compound	symmetry	case	method	remark	heat of formation [eV/atom]	experimental value
rock salt strontium monoselenide	-	-	PET-OMat-S (machine-learned potential)	-	-2.06	formation enthalpy = -385.8 kJ/mol (298 K)
cubic bismuth tin oxide	-	-	SevenNet-l3i5+D3(BJ) (machine-learned potential)	-	-1.59	-
Y₂ScInN₄	C2/m, monoclinic	-	PBE	doubtful: it includes the strain energy of another functional's geometry	-1.43	-
SiGe₂N₄	P2₁/m, monoclinic	-	PBEsol	doubtful	-0.54	-
Ti₆BGaSi	P-6, hexagonal	-	PBE	-	-0.55	-
InGa4P2As3	R3m	-	PBE	-	-0.32	-
Ag₄TiS₄	I-42m, tetragonal	-	PBEsol	-	-0.48	-
SrCH₂O₃Cl	C2/m, monoclinic	-	PBEsol	-	-1.76	-
Mg₄Cd₄S₄Te₃Se	Imm2, orthorhombic	-	PBEsol	-	-0.82	-
W₃MoTe₈	Pm, monoclinic	-	PET-OMat-S (machine-learned potential)	doubtful: it includes the strain energy of another functional's geometry	-0.11	-
AlGa₃F₁₂	Im-3m, cubic	-	PET-MAD-S 1.6 (machine-learned potential)	-	-3.12	-
MoP (molybdenum monophosphide)	P6₃/mmc, hexagonal	-	LDA	-	-0.73	-
Zr₂N	P4₂/mnm, tetragonal	-	PET-MAD-S 1.6 (machine-learned potential)	-	-1.42	-
InGaAsSb	R3m, rhombohedral	-	PBE	-	-0.21	-
sulvanite-type copper tantalum selenide	-	-	rSCAN	doubtful: it includes the strain energy of another functional's geometry	-0.60	-
HfZrSe₃Te	Pm, monoclinic	-	PBE+D3(BJ)	-	-1.21	-
NiB (nickel monoboride)	Cmcm, orthorhombic	-	PBEsol	-	-0.30	formation enthalpy = -46 kJ/mol (quoted from thermochemical reference data)
OsFe₂NiB₄	Pm, monoclinic	-	MS2	doubtful: it includes the strain energy of another functional's geometry	-0.16	-
MnBi₂P₂I₂	R-3m, rhombohedral	-	LDA	doubtful: it includes the strain energy of another functional's geometry	-0.15	-
InGaSe₂	P-3m1, trigonal	atomically thin sheet, 1 ML	r2SCAN+rVV10	doubtful: it includes the strain energy of another functional's geometry	-0.59	-
Zr₃WTiC₅	R3m, rhombohedral	-	rev-vdW-DF2	doubtful: it includes the strain energy of another functional's geometry	-0.79	-
cubic gallium mononitride	-	-	PBE	doubtful: it includes the strain energy of another functional's geometry	-0.57	GaN (P63mc): formation enthalpy = -130 kJ/mol (a quantity whose measured values have been debated)
HgZnTe₂	R3m, rhombohedral	-	LDA	-	-0.26	-
CdInAlO4	R3m	-	PBE+D3	doubtful: it includes the strain energy of another functional's geometry	-1.92	-